First-principles data

- GaAlAsSb (space group R3m), biaxial ε∥ = +1.5%, (0001) plane: PET-MAD-S 1.6 (machine-learned potential) energy relative to the unstrained structure 4.697 meV atom⁻¹, average in-plane stress (tensile positive) 1.895 GPa
- cubic barium tin oxide, biaxial ε∥ = +1.2%, (110) plane: rigid-ion Morse (force field) energy relative to the unstrained structure 3.822 meV atom⁻¹, average in-plane stress (tensile positive) 3.568 GPa
- CdCl2 (cadmium(II) chloride), 2D slab, +2% equibiaxial in-plane strain: PW91 electron affinity (EA) 4.35 eV
- HfSe2 (hafnium diselenide), 2D slab, +0.8% equibiaxial in-plane strain: PBEsol E_vac − E_VBM 5.54 eV
- MgZn2Te3 (space group Imm2): LDA static dielectric constant ε0 10.0
- zincblende gallium(III) arsenide: LDA (remark: without LO-TO splitting) maximum zone-center phonon frequency (no LO-TO splitting) 269 1/cm [experiment: highest zone-centre phonon 269.1 cm⁻¹ (polycrystal, 295 K, micro-Raman)]
- cubic perovskite SrNbO3 (space group Pm-3m), +2% uniaxial strain along [001]: PBEsol average volume per atom 13.1 Å3/atom [experiment: unstrained SrNbO3 (Pnma): volume 13.07 Å³/atom (diffraction)]
- ZrTa3Nb4N8 (space group P3m1), +1% biaxial strain in the (0001) plane: r2SCAN average volume per atom 11.0 Å3/atom
- TaNbC2 (space group C2/m), +1.6% uniaxial strain along [001]: r2SCAN distance from Ta to its farthest first-shell neighbor 2.250 Å, average Poisson strain -0.388 %
- Pt2AgIn (space group P4/mmm): PBEsol ΔEf -0.32 eV per atom
- TaMo3S6Se2 (space group Imm2), +2% axial strain along [100] at fixed cross-section: PBE+D3(BJ) mean nearest-neighbour distance 2.432 Å, shortest S nearest-neighbour distance 2.396 Å, distance from S to its farthest first-shell neighbor 2.451 Å
- MgZn4O5 (space group R-3m): PBE+D3(BJ) theoretical minimum direct band gap 1.339 eV [experiment: Zn0.8Mg0.2O (alloy, Fm-3m): smallest direct gap 4.73 eV (film, abstract says band gap)]
- BaSrZr2O6 (space group P4/mmm): PBE0 theoretical minimum direct band gap 5.843 eV
- fluorite-type PtGa2: PET-MAD-S 1.6 (machine-learned potential) K0 109 GPa
- Cd2HfSiN4 (space group Pc): SevenNet-0 (machine-learned potential) average volume per atom 14.1 Å3/atom
- Ru9Rh (space group P-6m2), biaxial ε∥ = +1.2%, (0001) plane: GFN1-xTB (tight binding) energy relative to the unstrained structure 5.532 meV atom⁻¹, average in-plane stress (tensile positive) 4.885 GPa